Computed values

hybrid DFT (HSE06) gives a cadmium dopant on a silicon site in orthorhombic platinum silicide [Pnma, #62] (1 out of 16) a D(E) averaged from about 0.4 eV below to about 0.4 eV above EF of 0.187 states/eV per atom. DFT (LDA) predicts that molybdenum aluminum nitride (Mo2AlN) [P63/mmc, #194] has a D(E) averaged from about 0.4 eV below to about 0.4 eV above EF of 0.691 states/eV per atom. MS-B86bl predicts that the (11-20) surface of Mg4PtPdGe2 [P-6m2] (8.8 Å film) (remark: doubtful: it includes the strain energy of another functional's geometry) has an E_surf of 0.91 J/m^2. r2SCAN+D3(BJ) predicts that a rhodium dopant on a copper site (site 1 of 2) in kesterite CZGS [I-4, #82] (1 out of 10) has a net μ_spin per cell of 2 μB and a highest spin moment of any atom of 1.135 μB. PET-MAD-S 1.6 (machine-learned potential) predicts that the (100) face of cesium telluride (Cs2Te3) [Immm, #71] (8.8 Å thick) has an E_surf of 0.13 J/m^2. hybrid DFT (HSE06) gives AlPtNi12Cu2 intermetallic [I4/mmm, #139] (remark: doubtful: it includes the strain energy of another functional's geometry) a formation energy per atom of -0.18 eV per atom. r2SCAN+D3(BJ) gives a 2D sheet of TiP2S6 [R3, #146] (2L) an ionization potential (IP) of 6.63 eV. DFT (r2SCAN) gives TiAgAl5 intermetallic [Cm, #8] a volume of 16.4 Å^3/atom. SCAN+rVV10 predicts that the (11-20) face of lithium vanadium selenide (LiVSe2) [R3m, #160] (6.7 Å thick) has a theoretical bandgap of 0.36 eV. DFT (r2SCAN) predicts that the (010) face of CoPdAu2Sn4 intermetallic [C2/m, #12] (8.3 Å thick) has a D(E) averaged from about 0.2 eV below to about 0.2 eV above EF of 0.633 states/eV per atom. LDA+U predicts that a 2D sheet of nickel tantalum fluoride (NiTa2F12) [P-1, #2] (1L) has an ionization potential (IP) of 9.22 eV. DFT-PBEsol predicts that a zinc dopant on a copper site (site 1 of 3) in copper molybdenum oxide (Cu3Mo2O9) [P-1, #2] (1 out of 6) has a D(E) averaged from about 0.4 eV below to about 0.4 eV above EF of 0.178 states/eV per atom, a spin polarisation of the electronic states near the Fermi level of -1.72 %, a net μ_spin per cell of 4.971 μB and a highest spin moment of any atom of 0.606 μB. MACE-MPA-0+D3(BJ) (machine-learned potential) gives a neutral gallium vacancy (site 3 of 4) in Ga6N5P [R3, #146] (pure-element reservoirs, 24-atom supercell) an energy of formation of 2.87 eV. WC predicts that I substituting for Br in a sheet of NbS2Br2 (1 in 12) has an electron affinity of 3.99 eV. HSEsol predicts that Bi substituting for S (next to 4 Cd) in CdHgS2 [P3m1] (1 in 16) (remark: doubtful: the moment doesn't fit the electron count, so bands are partly filled on this k-mesh) has a theoretical HOMO-LUMO gap of 0.000 eV, a net μ_spin per cell of 1.5 μB and a highest spin moment of any atom of 0.420 μB. DFT (r2SCAN) predicts that the (11-20) face of magnesium hafnium carbide (MgHf2C) [R-3m, #166] (8.1 Å thick) has a D(E) averaged from about 0.2 eV below to about 0.2 eV above EF of 0.751 states/eV per atom. Measurements on BN (F-43m) find a volume of 5.91 Å³/atom (diffraction). rev-vdW-DF2 predicts that BN (boron nitride) [P-6m2, #187] has a volume of 8.9 Å^3/atom. DFT (r2SCAN) gives a neutral gallium vacancy (12-fold site) in AgGa6 intermetallic [P4/mmm, #123] (calculated in a cell of 28 atoms) a D(E) averaged from about 0.4 eV below to about 0.4 eV above EF of 0.360 states/eV per atom. hybrid DFT (HSE06) gives Sn substituting for Al in Pd3Al [I4/mcm] (1 in 8) a D(E) averaged from about 0.4 eV below to about 0.4 eV above EF of 0.322 states/eV per atom. TM gives a palladium dopant on a hafnium site in rock salt hafnium monocarbide [Fm-3m, #225] (6.25% Pd doping) a D(E) averaged from about 0.4 eV below to about 0.4 eV above EF of 0.154 states/eV per atom. DFT (r2SCAN) gives the (10-10) surface of La6In2Sb [P-62m] (7.5 Å film) a D(E) averaged from about 0.2 eV below to about 0.2 eV above EF of 1.584 states/eV per atom. DFT-PBEsol predicts that the (110) face of HfTiNbPd intermetallic [P4mm, #99] (11.5 Å thick) has an E_vac − EF of 4.19 eV. DFT-PBEsol gives neutral tin on the bismuth site in InSnBi intermetallic [P3m1, #156] (calculated in a cell of 27 atoms) a D(E) averaged from about 0.4 eV below to about 0.4 eV above EF of 0.544 states/eV per atom. DFT-PBEsol gives Ag10Cu3Au intermetallic [Pm, #6] a volume of 15.6 Å^3/atom.